DFT results

With DD-RSH-CAM with spin-orbit coupling, we obtain for β-NbBiO₄ a theoretical band gap of 4.29 eV. Experimentally, it has a band gap of 3.36 eV (powder, diffuse reflectance).

With DFT (r2SCAN), we obtain for La2Zn5Sn (Cmcm) a formation energy of -0.52 eV/atom.

Calculations on monoclinic GaLaTe₂ (P2₁/m) with DFT (r2SCAN) yield a density of 6.43 g/cm³, an energy above competing phases of 39 meV/atom and a cohesive energy of 4.08 eV/atom.

With DFT (r2SCAN), we obtain for orthorhombic Co₅Gd₂B₄ (Fmmm) a formation energy of -0.42 eV/atom.

Calculations on Rb4Hf5O12 (P-3m1) with hybrid DFT (HSE06) yield a theoretical band gap of 5.22 eV.

With DFT (r2SCAN), we obtain for rhombohedral VCu₃Te₃Se (R3m) a shear modulus of 22 GPa and a Young's modulus of 54 GPa.

Calculations on cubic WNa₂O₄ with DFT (r2SCAN) yield a volume of 13.4 Å³/atom. When WNa2O4 (Fd-3m) is measured, the volume is 13.59 Å³/atom (298 K, diffraction).

With hybrid DFT (HSE06), we obtain for ScInS3 (Cmc21) a theoretical least direct gap of 2.76 eV.

Calculations on rhombohedral IrSr₄O₆ (R3̄c) with DFT (r2SCAN) yield a density of 6.51 g/cm³, an energy above competing phases of -22 meV/atom and a cohesive energy of 5.35 eV/atom.

With DFT (r2SCAN), we obtain for TmFe5B2 (Immm) a ratio of the second-greatest to the greatest of the three principal plasma energies of 0.98, a share of sunlight that a flat surface absorbs of 41 %, a transmittance of daylight through a film 200 nm thick of 0.00 %, a plasmonic quality −ε1/ε2 at 555 nm of 0.05, a reflectance at 555 nm of 56 % and a contrast of the reflectance between polarisations at 555 nm of 3 points.

With DFT (r2SCAN), we obtain for orthorhombic PdMgCa (Pnma) a phonon-limited resistivity at 300 K of 9.8 μΩ cm.

With DFT (r2SCAN), we obtain for tetragonal Ga₂MgY₂ (P4/mbm) a bulk modulus of 67 GPa.

With hybrid DFT (HSE06), we obtain for orthorhombic W₂NbTaS₈ (Pmm2) a theoretical band gap of 0.00 eV.

With DFT (r2SCAN), we obtain for Sr4ZrTi3O12 (I4mm) a formation energy of -3.46 eV/atom.

With DFT (r2SCAN), we obtain for rhombohedral Fe₈TaZr₃ (R3m) a density of 8.59 g/cm³, an energy above competing phases of 16 meV/atom, a cohesive energy of 5.35 eV/atom and a states at Fermi level of 0.62 per eV per atom.

With DFT (r2SCAN), we obtain for Tl2GeSe3 (P-1) a theoretical band gap of 1.40 eV. Measurements on it find a band gap of 1.7 eV (triclinic).